Simulation summary

r2SCAN+D3(BJ) run on ordered PtSe0.25S1.75 [P3m1] finished: electron effective mass = 0.29 m_e
DFT (PBEsol) run on TiNbSi4 [Amm2], (010) surface, 3.5 Å film finished: surface energy = 2.28 J/m2
rSCAN run on rhombohedral MoS2, 2D sheet, 2 ML finished: hole mass (harmonic mean over directions) = 0.929 m_e
DFT (PBEsol) run on TaNiSi [F-43m], neutral vacant Si site (Va_Si), 24-site supercell finished: density of states within about 0.4 eV of the Fermi level = 0.463 states/eV per atom
DFT (PBE) run on InSe [Pnnm], (010) face, 16.6 Å thick layer finished: work function = 4.18 eV [experimental value: InSe (R3m): work function 4.5 eV ((001) face, XPS secondary-electron cutoff)]
HSE06 hybrid DFT run on ScGaAl2O6 [R3] finished: calculated widest gap near the Fermi level = 6.501 eV, calculated gap between filled and empty levels = 6.501 eV
PET-OMat-S (machine-learned potential) run on ordered LiCl0.5Br0.5 [R-3m], neutral Cl-on-Br antisite (Cl_Br), 28-atom simulation cell, with respect to the elemental phases finished: formation energy = -0.62 eV
PET-OMat-S (machine-learned potential) run on Fe2CoNi5 [Pmmm], neutral Fe-on-Co antisite, 32-atom cell, from the pure elements finished: formation energy = 0.09 eV
PET-OMat-S (machine-learned potential) run on HfNbGa4 [Pmmm], Ta substituting for Nb, 1 in 6 finished: substitution energy = 0.41 eV
PBE+D3(BJ) run on Al3As2Sb [I-4m2], neutral Al vacancy (next to 4 As), 54-atom cell (remark: doubtful: the moment doesn't fit the electron count, so bands are partly filled on this k-mesh) finished: net spin moment of the cell = 1.246 μB, largest spin moment on one atom = 0.102 μB
r2SCAN+rVV10 run on vacancy-ordered double perovskite Cs2SnCl6, Sc at the Sn position (Sc_Sn), 1 out of 4 (remark: doubtful: the moment doesn't fit the electron count, so bands are partly filled on this k-mesh) finished: net spin moment of the cell = 0.822 μB, largest spin moment on one atom = 0.087 μB
DFT (PBE) run on M'-type YTaO4, neutral vacant Y site (Va_Y), 24-site supercell finished: net spin moment of the cell = 3.001 μB, largest spin moment on one atom = 0.428 μB